First-principles data

Within PBEsol+D3, wurtzite cadmium telluride [No. 186] is found to have a VRH shear modulus G of 13.31 GPa, a Young's modulus (Voigt–Reuss–Hill average) of 36.43 GPa, a c11 of 65.03 GPa, a c12 of 39.67 GPa and a c13 of 32.92 GPa. In the lab, CdTe (F-43m) shows a shear modulus of 14.2 GPa. In the lab, CdTe (cubic, F-43m) shows a Young's modulus of 36.52 GPa. PtP2 [C2/c] was studied in SevenNet-l3i5 (machine-learned potential), where its VRH shear modulus G equals 38.14 GPa, its Young's modulus (Voigt–Reuss–Hill average) equals 100.9 GPa, its ν_H equals 0.323, its polycrystalline longitudinal elastic wave velocity v_l equals 4.235 km/s, its transverse elastic wave velocity in the polycrystal equals 2.165 km/s and its Debye temperature from elastic constants equals 278.2 K. Within MACE-MPA-0+D3(BJ) (machine-learned potential), SiSSe [No. 156] is found to have a VRH shear modulus G of 21.70 GPa, a Young's modulus (Voigt–Reuss–Hill average) of 56.53 GPa, a c11 of 158.7 GPa, a c12 of 56.79 GPa, a c13 of 9.48 GPa and a c33 of 49.46 GPa. Within MACE-MPA-0 (machine-learned potential), TiZr4HfN6 [No. 6] is found to have a VRH shear modulus G of 131.9 GPa and a Young's modulus (Voigt–Reuss–Hill average) of 337.9 GPa. CdHgSTe [P3m1] was studied in PBEsol, where its VRH shear modulus G equals 12.92 GPa, its Young's modulus (Voigt–Reuss–Hill average) equals 35.53 GPa, its c11 equals 64.47 GPa, its c12 equals 40.18 GPa, its c13 equals 34.19 GPa and its c33 equals 82.95 GPa. Within r2SCAN, Cs2IBr [No. 225] is found to have a VRH shear modulus G of 6.62 GPa, a Young's modulus (Voigt–Reuss–Hill average) of 17.06 GPa, a c11 of 26.29 GPa, a c12 of 6.99 GPa and a c44 of 5.12 GPa. Within rigid-ion Morse (force field), zirconium germanate [No. 119] (remark: doubtful: it relaxed to a cell whose proportions differ from the given one's by over 8%) is found to have a VRH shear modulus G of 82.69 GPa, a Young's modulus (Voigt–Reuss–Hill average) of 220.1 GPa, a c11 of 437.3 GPa, a c12 of 125.3 GPa, a c13 of 143.6 GPa and a c33 of 285.5 GPa. Within PET-OMAD-S (machine-learned potential), In6Sb5Bi [P-4m2] is found to have a VRH shear modulus G of 21.40 GPa, a Young's modulus (Voigt–Reuss–Hill average) of 55.31 GPa, a c11 of 77.59 GPa, a c12 of 21.98 GPa, a c13 of 34.83 GPa and a c33 of 60.70 GPa. Within PET-OMat-S (machine-learned potential), molybdenum [No. 229] is found to have a VRH shear modulus G of 110.2 GPa, a Young's modulus (Voigt–Reuss–Hill average) of 287.7 GPa, a c11 of 434.9 GPa, a c12 of 152.2 GPa, a c44 of 93.22 GPa and a ν_H of 0.305. Experimentally, it has a shear modulus of 123 GPa (isotropic-solid value), a Young's modulus of 320 GPa (bcc), a C11 of 440.8 GPa (bcc, single crystal, 298 K), a C12 of 179 GPa (single crystal), a C44 of 110 GPa (bcc) and a Poisson's ratio of 0.3. L12 Pd3Ti [No. 221] was studied in PET-OMat-S (machine-learned potential), where its VRH shear modulus G equals 85.67 GPa, its Young's modulus (Voigt–Reuss–Hill average) equals 219.6 GPa, its c11 equals 250.1 GPa, its c12 equals 126.5 GPa, its c44 equals 106.6 GPa and its ν_H equals 0.282. Within PET-OMat-S (machine-learned potential), NiCoHfSi2 [No. 67] is found to have a VRH shear modulus G of 80.39 GPa, a Young's modulus (Voigt–Reuss–Hill average) of 209.8 GPa, a ν_H of 0.304, a polycrystalline longitudinal elastic wave velocity v_l of 5.732 km/s, a transverse elastic wave velocity in the polycrystal of 3.039 km/s and a Debye temperature from elastic constants of 425.3 K. Li2Co3Ni3C2 [P-4m2] was studied in PET-OMat-S (machine-learned potential), where its VRH shear modulus G equals 80.74 GPa, its Young's modulus (Voigt–Reuss–Hill average) equals 209.1 GPa, its c11 equals 356.2 GPa, its c12 equals 76.05 GPa, its c13 equals 77.10 GPa and its c33 equals 354.6 GPa. VGeGa [No. 43] was studied in SevenNet-l3i5 (machine-learned potential), where its VRH shear modulus G equals 55.63 GPa, its Young's modulus (Voigt–Reuss–Hill average) equals 148.8 GPa, its ν_H equals 0.337, its polycrystalline longitudinal elastic wave velocity v_l equals 5.580 km/s, its transverse elastic wave velocity in the polycrystal equals 2.767 km/s and its Debye temperature from elastic constants equals 377.2 K. WTi5C3 [No. 8] was studied in PET-MAD-S 1.6 (machine-learned potential), where its VRH shear modulus G equals 67.14 GPa and its Young's modulus (Voigt–Reuss–Hill average) equals 177.8 GPa. Within PET-OMat-S+D3(BJ) (machine-learned potential), Zr3Ge3Si6N16 [No. 1] is found to have a VRH shear modulus G of 71.42 GPa, a Young's modulus (Voigt–Reuss–Hill average) of 185.7 GPa, a ν_H of 0.300, a polycrystalline longitudinal elastic wave velocity v_l of 7.677 km/s, a transverse elastic wave velocity in the polycrystal of 4.105 km/s and a Debye temperature from elastic constants of 590.2 K. Within PET-OMat-S (machine-learned potential), Al3Co2NbTi2 [No. 25] is found to have a VRH shear modulus G of 56.97 GPa, a Young's modulus (Voigt–Reuss–Hill average) of 149.7 GPa, a ν_H of 0.314, a polycrystalline longitudinal elastic wave velocity v_l of 6.182 km/s, a transverse elastic wave velocity in the polycrystal of 3.220 km/s and a Debye temperature from elastic constants of 438.5 K. Within LDA, zinc-blende gallium nitride [No. 216] is found to have a VRH shear modulus G of 111.1 GPa, a Young's modulus (Voigt–Reuss–Hill average) of 281.4 GPa, a c11 of 286.4 GPa, a c12 of 157.9 GPa and a c44 of 160.3 GPa. In experiments on GaN (F-43m), the C11 is 285 GPa (4.7 K, picosecond acoustics). In experiments on GaN (F-43m), the Young's modulus is 293 GPa (film, Berkovich nanoindentation), the C12 is 149 GPa (film, 515 nm, 295 K, surface Brillouin scattering) and the C44 is 157.7 GPa (film, 515 nm, 295 K, surface Brillouin scattering). In experiments on GaN (P63mc), the shear modulus is 123 GPa (isotropic average of measured elastic constants). Within SevenNet-0+D3(BJ) (machine-learned potential), NiAs-type MgTe [P63/mmc] is found to have a VRH shear modulus G of 18.74 GPa, a Young's modulus (Voigt–Reuss–Hill average) of 50.39 GPa and an energy difference ΔE with respect to the wurtzite phase of 0.15 meV atom⁻¹. Within SevenNet-l3i5 (machine-learned potential), Na2KAsO4 [No. 121] is found to have a VRH shear modulus G of 18.85 GPa, a Young's modulus (Voigt–Reuss–Hill average) of 48.92 GPa, a c11 of 90.36 GPa, a c12 of 23.22 GPa, a c13 of 32.69 GPa and a c33 of 37.44 GPa. TiTa2HfSi4 [No. 47] was studied in PET-OMat-S (machine-learned potential), where its VRH shear modulus G equals 58.39 GPa and its Young's modulus (Voigt–Reuss–Hill average) equals 155.3 GPa. Al2GaF9 [No. 164] was studied in PET-MAD-S 1.6 (machine-learned potential), where its VRH shear modulus G equals 72.89 GPa, its Young's modulus (Voigt–Reuss–Hill average) equals 184.0 GPa, its c11 equals 219.9 GPa, its c12 equals 68.62 GPa, its c13 equals 97.26 GPa and its c33 equals 195.1 GPa. Within PET-OMat-S (machine-learned potential), WZrB4 [No. 187] is found to have a VRH shear modulus G of 192.0 GPa, a Young's modulus (Voigt–Reuss–Hill average) of 459.7 GPa, a c11 of 485.8 GPa, a c12 of 100.5 GPa, a c13 of 134.8 GPa and a c33 of 578.6 GPa. Within PBE, InScYN3 [No. 156] is found to have a VRH shear modulus G of 95.89 GPa, a Young's modulus (Voigt–Reuss–Hill average) of 242.1 GPa, a c11 of 328.2 GPa, a c12 of 102.7 GPa and a c13 of 85.03 GPa. Within rVV10, palladium ditelluride [No. 205] is found to have a VRH shear modulus G of 22.49 GPa, a Young's modulus (Voigt–Reuss–Hill average) of 60.97 GPa, a c11 of 100.7 GPa, a c12 of 55.33 GPa, a c44 of 22.36 GPa and a ν_H of 0.356.